Simulation summary

formula & case & functional & c44 [GPa] & ν_VRH & longitudinal acoustic velocity (polycrystalline average) [km s⁻¹] & aggregate shear-wave velocity V_S [km s⁻¹] & Debye temperature from elastic wave velocities [K] & observed \\
\hline
α-Ga2O3 & at 12 GPa & PET-OMAD-S (machine-learned potential) & 98.80 & 0.320 & 7.807 & 4.020 & 638.7 & Ga2O3 (C2/m) at ambient pressure: Poisson's ratio 0.31 (single crystal, resonant ultrasound spectroscopy), Debye temperature 738 K \\